Computed values

r²SCAN predicts that tetragonal SrCuSF(102) (P4/nmm, no. 129) has an ionization energy of 3.3 eV. r²SCAN gives rhombohedral Zn6Mn5Ge3N14 (R3, no. 146) a cell volume per atom of 11 Å³/atom. r²SCAN predicts that cubic V2MoTc (Fm-3m, no. 225) (spin-orbit: if heavy) has a ρph(300 K) along the best-conducting direction (r2SCAN, SOC-corrected where applicable) of 5.72 μΩ-cm, a resistivity anisotropy ρ_max/ρ_min (r2SCAN, with any spin-orbit correction) of 1.00, a Ziman resistivity ρe-ph at T = 77 K (r²SCAN plus SOC correction, if any) of 0.49 μΩ-cm, a phonon-limited TCR at room temperature (r2SCAN, including any SOC correction) of 0.399 % per K, a Drude momentum relaxation time of electrons at room temperature in r2SCAN, with any spin-orbit coupling correction included of 15.7 fs and a Drude plasma frequency from r2SCAN, SOC-corrected where applicable of 7.39 eV. r2SCAN+U gives tetragonal LiNiAsO4 (P4_122, no. 91) a highest magnetic moment on any atom of 1.70 Bohr magnetons, a saturation magnetization of 0.00 T and an energy advantage of parallel spin alignment over the best alternative arrangement of -4 meV per magnetic atom. r2SCAN+U, harmonic predicts that orthorhombic Li2TiO3 (Fddd, no. 70) has a ⟨ωph⟩ (r2SCAN+U) of 388 cm-1, a zero-point vibrational energy (ZPVE) calculated with r2SCAN+U of 72.2 meV per atom, a maximum phonon frequency (r2SCAN+U) of 778 cm-1 and a r2SCAN+U lattice heat capacity per unit volume at 298 K in the harmonic approximation of 3.49 MJ/(m³·K). r2SCAN+rVV10 gives trigonal Sc2Ge5Te9 (P31m, no. 157) a cell volume per atom of 30 Å³/atom. r²SCAN gives Te2Se (C2) a density ρ of 5.55 g cm⁻³, an energy relative to the most stable decomposition products of -8 meV per atom and an energy of cohesion of 2.37 eV/atom. HSE06 gives monoclinic BiSb3Te6 (C2/m, no. 12) a computed direct gap Eg^dir of 0.55 eV. Measurements on BiSb3Te6 (alloy, R-3m) find a band gap of 0.17 eV (FTIR absorption edge). MPB, on r2SCAN with the gap of HSE06 gives orthorhombic ZnAlAsTe (Pmn2_1, no. 31) a min. pitch of two adjacent waveguides operating at 633 nm of 530 nm. r2SCAN+rVV10 predicts that orthorhombic Ba11SnSiAs8 (Iba2, no. 45) has a bulk modulus B of 27 GPa. r2SCAN+rVV10 predicts that Bi2SF4 (R3m) has a density ρ of 8.10 g cm⁻³, an energy relative to the most stable decomposition products of 60 meV per atom and an energy of cohesion of 3.73 eV/atom. r2SCAN+rVV10 gives rhombohedral CaSn4Se5 (R-3m, no. 166) a density ρ of 5.61 g cm⁻³, an energy of cohesion of 3.75 eV/atom and a density of states at the Fermi level of 0.001 per eV per atom. vdW-DF3-opt2 predicts that orthorhombic HfTe5 (Cmcm, no. 63) has a cell volume per atom of 39 Å³/atom. As measured, it has a volume of 32.95 Å³/atom (diffraction). r²SCAN gives Mg5Al16O3 (I4mm) a cell volume per atom of 15 Å³/atom. r²SCAN gives monoclinic Zn4PdO5 (P2/m, no. 10) a rigidity modulus of 41 GPa and a Young's modulus of 111 GPa. r2SCAN with the coupling to phonons predicts that ScNbC2 (R-3m) has a γ (r2SCAN) of 1.59 mJ/(mol K²). r²SCAN predicts that tetragonal Ti3Ru5B2 (P4/mbm, no. 127) has a density ρ of 8.80 g cm⁻³, an energy relative to the most stable decomposition products of 22 meV per atom, an energy of cohesion of 6.46 eV/atom and a density of states at the Fermi level of 0.62 per eV per atom. r²SCAN predicts that the (010) surface of ScRh3Ga2 (Cmmm) has a surface energy of 1.7 J/m^2. harmonic phonons in HSE06 (as a correction to r2SCAN's) predicts that tetragonal Rb2Cu2TiS4 (P4_2/mcm, no. 132) has a mean phonon wavenumber at the HSE06 level of 179 cm-1, a harmonic ZPVE at the HSE06 level of 33.4 meV per atom, a HSE06 frequency of the lowest cell-doubling zone-boundary mode (imaginary modes shown as negative) of 21 cm-1, a phonon ω_max (HSE06) of 464 cm-1, an rms vibrational amplitude of copper along a single axis at 0 K with the HSE06 hybrid functional of 0.0533 Å and a HSE06 mean force constant of Cu of 60 N/m. r2SCANh predicts that cubic perovskite SrTiO3 has a formation energy per atom of -3.5 eV/atom. Experimentally, it has a formation enthalpy of -1653 kJ/mol (perovskite, galvanic cell measurements). r2SCAN+rVV10 predicts that monoclinic Ge2SiH2SeCl2(001) (P2_1/c, no. 14) has a surface energy of 0.1 J/m^2. r²SCAN gives LiBO2 (Cmc21) a density ρ of 2.17 g cm⁻³, an energy relative to the most stable decomposition products of 21 meV per atom and an energy of cohesion of 5.90 eV/atom. In experiments on LiBO2 (P21/c), the density is 2.18 g/cm³. PBEsol predicts that tetragonal Sc2RhN (P4mm, no. 99) has a rigidity modulus of 92 GPa and a Young's modulus of 235 GPa. Boltzmann equation in r2SCAN gives orthorhombic AlSbO4 (Cmmm, no. 65) (temperature: 300, grain: 20) an orientation-averaged phonon thermal conductivity at room temperature from r²SCAN Boltzmann transport calculations of 44.89 W m⁻¹ K⁻¹, a lattice thermal conductivity along the least conductive direction at room temperature (BTE, r2SCAN) of 28.44 W m⁻¹ K⁻¹, a lattice thermal conductivity anisotropy ratio κ_max/κ_min at room temperature (BTE, r2SCAN) of 2.06, a mean relative spectral width of the phonon modes at room temperature from Boltzmann transport theory at the r²SCAN level of 0.70 %, a fractional contribution of intermode tunnelling to κph at room temperature from the phonon Boltzmann equation in r2SCAN of 1.00 % and an isotropically averaged lattice contribution to the thermal conductivity for a crystallite size of 20 nm at room temperature (DFT, r2SCAN) of 12.6 W m⁻¹ K⁻¹.